hybrid DFT (HSE06) gives rhombohedral GaAl (R-3m, no. 166) a calculated energy band gap of 0.0 eV.
AM05 gives cubic HgFe4Ta (F-43m, no. 216) a magnetic moment of 1.1 μB/atom.
DFT (PBEsol) predicts that tetragonal Ga5CoLu (P4/mmm, no. 123) (-0.8% uniaxial strain along [110]) has a volume of 16 Å3/atom.
SevenNet-l3i5 (machine-learned potential) gives YGa2Sb (P4/mmm) a Hill shear modulus of 11.96 GPa, a Young's modulus (Voigt–Reuss–Hill average) of 33.49 GPa, a second-order elastic constant C11 of 72.24 GPa, a second-order elastic constant C12 of 54.55 GPa, a second-order elastic constant C13 of 48.02 GPa and a second-order elastic constant C33 of 63.51 GPa.
hybrid DFT (HSE06) gives tetragonal Al4Mo (I4/m, no. 87) a calculated energy band gap of 0.0 eV.
DFT (r2SCAN) gives rhombohedral Cu3Ag2 (R-3m, no. 166) (on the lattice of Rh2Cu3) a bulk elastic modulus of 222 GPa.
PET-MAD-S 1.6+D3(BJ) (machine-learned potential) gives monoclinic C4Br2F6Te (C2/c, no. 15) (at 3 GPa) a volume of 15 Å3/atom.
PET-OMat-S (machine-learned potential) gives orthorhombic Ga2MgTe4 (Fmm2, no. 42) a volume of 33 Å3/atom.
RPA@r2SCAN gives cubic PdCoAs (F-43m, no. 216) an E_form of -0.1 eV/atom.
PET-OMat-S+D3(BJ) (machine-learned potential) gives monoclinic tin(IV) fluoride (C2/c, no. 15) (at 3 GPa) (remark: without LO-TO splitting) a maximum zone-center phonon frequency (no LO-TO splitting) of 517 cm⁻¹.
DFT (PBEsol) gives tetragonal Pd4Zr3Sb4 (I-42m, no. 121) an E_form of -0.8 eV/atom.
MS-PBEl predicts that trigonal Au2ScYGe2 (P3m1, no. 156) has a volume of 20 Å3/atom.
SevenNet-0 (machine-learned potential) gives monoclinic PdCo2TiSi4 (Pm, no. 6) an E_form of -0.5 eV/atom.
ωB97X gives hexagonal chromium dinitride (P-6m2, no. 187) a volume of 8 Å3/atom.
r2SCAN-L gives hexagonal Sn2S (P63/mmc, no. 194) a volume of 25 Å3/atom.
TASK predicts that wurtzite MgSe (P63mc) (-2.25% uniaxial strain along [11-20]) has a harmonic average of the effective mass of holes over crystal directions of 0.867 m₀.
DFT (PBEsol) gives orthorhombic CuLi3I4 (Amm2, no. 38) a bulk elastic modulus of 21 GPa.
DFT (r2SCAN) predicts that Bi3RuTi2O9 (C2/m) has a theoretical density of 8.379 g/cc, a mean NN distance of 2.017 Å, a unit-cell edge length a of 5.981 Å, a cell length b of 5.464 Å, a unit-cell edge length c of 11.74 Å and a lattice parameter β (conventional cell) of 92.08 degrees.
rSCAN gives 2H-TaLiS2 (-1.5% uniaxial strain along [1-100], other dimensions held) a calculated energy band gap of 0.9 eV.
hybrid DFT (HSE06) gives rhombohedral AlCu3Ni3Pt (R3m, no. 160) an electronic DOS in a window of about ±0.2 eV centered on the Fermi energy of 0.344 states/eV per atom.
rev-vdW-DF2 gives monoclinic Mo2TaS3Se3 (Cm, no. 8) an electronic DOS in a window of about ±0.2 eV centered on the Fermi energy of 0.373 states/eV per atom.
PBEsol+D3(BJ) predicts that tetragonal Sn2Au2Sr (P4/nmm, no. 129) (on the lattice of SrAu2Zn2) (remark: doubtful) has an electronic DOS in a window of about ±0.2 eV centered on the Fermi energy of 0.375 states/eV per atom.
HSE12 predicts that orthorhombic CoRh2W (Ama2, no. 40) has an electronic DOS in a window of about ±0.2 eV centered on the Fermi energy of 0.337 states/eV per atom, an electron spin polarization in an energy window around EF of 13.66 % and a highest spin magnetic moment among all atomic sites of 2.196 Bohr magnetons.
DFT (PBEsol) gives monoclinic Mg2ZnS2Se (C2, no. 5) (remark: without LO-TO splitting) a maximum zone-center phonon frequency (no LO-TO splitting) of 366 cm⁻¹.
PET-OMat-S (machine-learned potential) predicts that tetragonal copper aluminum disulfide (P42/m, no. 84) has a second-order elastic constant C44 of 2.57 GPa, a VRH Poisson's ratio of 0.233, a longitudinal sound speed in the polycrystalline material of 2.586 km s⁻¹, a polycrystalline transverse sound velocity of 1.526 km s⁻¹ and a Debye temperature derived from elastic moduli of 172.8 K.
vdW-DF3-opt2 predicts that monoclinic Ge2CdO2I2 (C2/m, no. 12) has a volume of 23 Å3/atom.
hybrid DFT (HSE06) predicts that Cs2UO2Cl4 (C2/m) has a calculated energy band gap of 4.2 eV.
MS-PBEl gives FeO (P63/mmc) (spins parallel) an electronic DOS in a window of about ±0.4 eV centered on the Fermi energy of 0.608 states/eV per atom, an electron spin polarization in an energy window around EF of -96.86 % and a highest spin magnetic moment among all atomic sites of 3.674 Bohr magnetons. As measured, FeO (Fm-3m) has an ordered moment of 4.03 μB (for Fe, for the composition Fe₀.₉₉O, at 8 K, by neutron diffraction, on a powder).
hybrid DFT (HSE06) predicts that triclinic magnesium pyrovanadate (-1.5% biaxial strain in the (001) plane) has a maximum first-shell O–neighbour separation r_max of 1.801 Å and a (001) out-of-plane strain of 1.808 %.
BLYP gives hexagonal SnNi7 (P-6m2, no. 187) (remark: doubtful: it includes the strain energy of another functional's geometry) an E_form of 0.1 eV/atom.
hybrid DFT (HSE06) gives rhombohedral AuRbF6 (R-3, no. 148) (+1% biaxial strain in the (0001) plane, other dimensions held) a calculated smallest valence-to-conduction band gap at the same k-point of 4.568 eV.
SevenNet-l3i5 (machine-learned potential) gives monoclinic AuFeAs4 (P2/m, no. 10) (remark: doubtful: it relaxed to a cell whose proportions differ from the given one's by over 8%) a Hill shear modulus of 28.83 GPa, a Young's modulus (Voigt–Reuss–Hill average) of 79.82 GPa, a VRH Poisson's ratio of 0.384, a longitudinal sound speed in the polycrystalline material of 4.308 km s⁻¹, a polycrystalline transverse sound velocity of 1.867 km s⁻¹ and a Debye temperature derived from elastic moduli of 237.5 K.